First-principles data

Formula  Symmetry  experimental value  Functional  Average volume per atom [Å^3/atom]
La2Pt5Si3  Ibam  -  r2SCAN  18.6
tetragonal Ca2MnO4  I4/mmm, #139  -  r2SCAN+U+rVV10  11.4
Mn3O2(PO4)2  P-1  -  r2SCAN+U  10.9
Li5Mn4O10  P1  -  r2SCAN+U  8.8
Sr(OH)2  Cm  -  r2SCAN+rVV10  11.6
trigonal Na3CrCl6  P-31c, #163  -  r2SCAN+U  24.1
ZrSnSe3  Pnma  -  HSE06+D3  25.2
monoclinic FeNiSi2  P2_1, #4  -  PBE  11.1
CrVO2(CO3)  P-1  -  r2SCAN  9.6
monoclinic BaBiO2I  C2/m, #12  BaBiO2I (Cmcm): volume = 24.69 Å³/atom (diffraction)  r2SCAN+rVV10  24.8
LiAgTe2F10  P-1  -  r2SCAN+D4  14.1
tetragonal BaB2Se4  P4/nbm, #125  -  PBE  25.2